## columbite-type Nb₂NiO₆
revPBE results
lattice parameter along the a axis: 14.234 Å
length of lattice vector b: 5.801 Å
unit-cell edge length c: 5.078 Å
lab value: a = 14.022, b = 5.675, c = 5.015 Å (diffraction, on the paper's own axes)

## CsCl-type RuTi
HSE06+D3 results
average volume per atom: 13.7 Å³ per atom
lab value: volume 14.42 Å³/atom (diffraction)

## AsNaS₂ in P2₁/c
DFT-PBEsol results
lattice parameter along the a axis: 5.817 Å
length of lattice vector b: 11.362 Å
unit-cell edge length c: 5.507 Å
β: 91.21 deg

## galena (PbS) in Fm-3m
OFR2 results
theoretical band-gap energy: 0.43 eV
lab value: band gap 0.4 eV (galena)

## LBO (B₃LiO₅)
LAK results
lattice parameter along the a axis: 8.380 Å
length of lattice vector b: 7.357 Å
unit-cell edge length c: 5.205 Å
lab value: a = 8.478, b = 7.398, c = 5.22 Å (98 K, diffraction, on the paper's own axes)

## LuPd₃ in Pm3̄m
optB86b-vdW results
ΔH_f: -0.91 eV/atom

## antifluorite Li₂Se
r²SCAN+D4 results
lattice parameter along the a axis: 5.964 Å
lab value: a = 6.01 Å (cF12)

## Cs₂Hg₃S₄ in Ibam
RPBE results
lattice parameter along the a axis: 6.580 Å
length of lattice vector b: 12.723 Å
unit-cell edge length c: 15.076 Å
lab value: a = 6.278, b = 11.601, c = 14.431 Å (293 K, diffraction, on the paper's own axes)

## chalcopyrite CuGaSe₂
AM05 results
average volume per atom: 21.6 Å³ per atom
lab value: volume 21.76 Å³/atom (293 K, diffraction)

## NTb in Fm3̄m
r²SCANh results
lattice parameter along the a axis: 4.922 Å
lab value: a = 4.92 Å

## BaCoF₄ in Cmc2₁
r²SCANh results
remark: in its own antiferromagnetic order
magnetic moment per atom: 0.00 Bohr magnetons per atom

## Bi₄GeTe₇ in P3̄m1
vdW-DF-cx results
ΔH_f: -0.20 eV/atom
lab value: formation enthalpy -191 kJ/mol